According to GGA-PBEsol, Pt₂NiCuAl₆ in P3m1, No. 156 has a bulk modulus of 143 GPa.

At the GGA-PBEsol level, Rb₂K₄SbBi in P6̄m2, No. 187 shows a bulk modulus of 12 GPa.

At the rVV10 level, WMo₂S₄Te₂ in Cm, No. 8 shows a bulk modulus of 50 GPa.

At the GFN1-xTB (tight binding) level, Sn3Ge2 in Imma shows a bulk modulus of 64 GPa.

At the r²SCAN level, Hf₄MoWSi₄ in P4/m, No. 83 shows a bulk modulus of 187 GPa.

According to GGA-PBEsol, Ba3Zn2P4 in C2/m has a bulk modulus of 51 GPa.

At the PET-OMat-S (machine-learned potential) level, Rh₃Cu₇ in C2/m, No. 12 shows a bulk modulus of 170 GPa.

At the optB88-vdW level, chalcopyrite ZnGeP2 in I-42d shows a bulk modulus of 72 GPa. In the lab, it shows a bulk modulus of 79 GPa (energy-dispersive x-ray diffraction in a diamond anvil cell).

At the AM05 level, Ba2Sr2O3 in Cmm2 shows a bulk modulus of 43 GPa.

At the MACE-MPA-0+D3(BJ) (machine-learned potential) level, SrZnOTe in Cmc2₁, No. 36 shows a bulk modulus of 51 GPa.

According to HSE, CaPtGe in P213 has a bulk modulus of 79 GPa.

At the r²SCAN level, Li₄Tl₂ICl₅ in I4̄2m, No. 121 shows a bulk modulus of 23 GPa.

At the GGA-PBEsol level, Sc2InS in R3m shows a bulk modulus of 81 GPa.

According to MACE-MPA-0 (machine-learned potential), CaIrSn in P6̄2m, No. 189 has a bulk modulus of 81 GPa.

According to PET-OMAD-S (machine-learned potential), BaSr3Pd2Au in R3m has a bulk modulus of 31 GPa.

At the PET-OMAD-S (machine-learned potential) level, K₄CuAgSbBi in Cm, No. 8 shows a bulk modulus of 17 GPa.